Calculated properties

| Crystal | Symmetry | Case | Method | Remark | Result | observed |
|---|---|---|---|---|---|---|
| Co1 Ni1 Pd1 | P3m1 | biaxially strained by -1% in the (112̄0) plane | SevenNet-0 (machine-learned potential) | - | strain energy per atom 2.559 meV atom⁻¹; average in-plane normal stress (+ tensile, − compressive) -3.226 GPa | - |
| Al3 As2 P1 | P3m1 | - | WC | - | E_f -0.50 eV/atom | - |
| O9 Pb3 Ru2 Zr1 | Cmmm | - | r²SCAN | - | mean density of states in a window of roughly ±0.4 eV centred on EF 0.242 states/eV per atom; spin polarisation of the electronic states near the Fermi level -85.25 %; maximum atom-resolved spin moment 1.087 μ_B | - |
| Pd1 Ru1 Zn2 | Pmm2 | - | PET-MAD-S 1.6 (machine-learned potential) | - | volume per atom 13.9 A^3/atom | - |
| Au1 O2 Pb1 | P6₃/mmc | uniaxially strained by +0.8% along [0001] | PET-MAD-S 1.6 (machine-learned potential) | - | strain energy per atom 0.447 meV atom⁻¹; tension-positive uniaxial stress 1.002 GPa | - |
| Au2 Cl6 Re1 | R3̄ | - | HSE06@PBE | not the ground state | theoretical VBM–CBM gap 1.81 eV | - |
| potassium chromium disulfide (KCrS₂) | R3̄m | biaxially strained by -1.2% in the (0001) plane | GGA-PBEsol | - | theoretical VBM–CBM gap 0.84 eV | - |
| Co2CuPtAl4 | P1 | +1.6% uniaxial strain along [001] | r²SCAN | - | theoretical VBM–CBM gap 0.00 eV | - |
| La1 Lu1 O6 Sc2 | P3̄m1 | under biaxial strain of +1% in the (0001) plane, other dimensions fixed | LAK | - | directionally averaged hole effective mass (harmonic mean) 2.038 m₀ | - |
| Ge1 O2 Zn1 | P4/nmm | - | rev-vdW-DF2 | - | E_f -1.18 eV/atom | - |
| Cd4SeTe3 | Cm | -1.2% biaxial strain in the (100) plane | PW91 | - | average electron effective mass 0.05 m₀ | - |
| Ge1 Pt1 Zr1 | F4̄3m | - | r²SCAN | - | directionally averaged hole effective mass (harmonic mean) 0.362 m₀; G_VRH 66.33 GPa; isotropic Young's modulus in the Voigt–Reuss–Hill (VRH) scheme 174.6 GPa; elastic tensor component C11 225.1 GPa; elastic tensor component C12 124.6 GPa | - |
| As2 Cl1 P1 | P3m1 | - | PBE+D3(BJ) | - | crystallographic density Dx 4.399 g/cm3; mean nearest-neighbor separation 2.526 Å; cell length a 3.677 Å; lattice parameter c 20.91 Å; average distance from the Cl site to its first coordination shell 2.795 Å | - |
| ZrO2 | P42/nmc | +3.6% biaxial strain in the (001) plane | PET-OMAD-S (machine-learned potential) | without LO-TO splitting | highest phonon wavenumber at q = 0 (without LO–TO splitting) 611 1/cm | unstrained ZrO2 (tetragonal, P42/nmc): highest zone-centre phonon = 648 cm⁻¹ (powder, Raman spectroscopy) |
| C1 Hf1 Mo1 N1 | P3m1 | biaxially strained by +3% in the (0001) plane | PET-OMat-S (machine-learned potential) | - | strain energy per atom 29.26 meV atom⁻¹; average in-plane normal stress (+ tensile, − compressive) 13.69 GPa | - |
| Co7 Ge7 Pt1 Si1 | Cm | - | r²SCAN | - | E_f -0.15 eV/atom | - |
| C1 Hf3 N3 Zr1 | Pm | - | GGA-PBEsol | - | volume per atom 11.7 A^3/atom | - |
| Au1 Cd1 Li1 Sn1 | F4̄3m | - | r²SCAN | - | mean density of states in a window of roughly ±0.2 eV centred on EF 0.227 states/eV per atom; mean Fermi velocity ⟨vF⟩ 10.82 10⁵ m/s | - |
| CoCl2 | - | sheet, +0.75% uniaxial strain along a shortest lattice vector | PW91 | - | IP 6.29 eV | - |
| Ag6 Al5 O12 Sc1 | P3̄1m | - | GGA-PBEsol | - | theoretical Eg^dir 1.650 eV | - |
| Al2 Pt1 Rh1 | C2/m | - | r²SCAN | - | mean density of states in a window of roughly ±0.2 eV centred on EF 0.540 states/eV per atom; mean Fermi velocity ⟨vF⟩ 5.470 10⁵ m/s | - |
| Bi1 Sb1 Se2 Te1 | R3m | - | r2SCAN+D3(BJ) | - | E_f -0.27 eV/atom | - |
| Hg1 K2 Te4 Ti1 | I4̄2m | - | HSE | - | theoretical VBM–CBM gap 2.03 eV | - |
| SiBr4 | P21/c | +0.75% uniaxial strain along [001] | HSE | - | theoretical VBM–CBM gap 5.30 eV | - |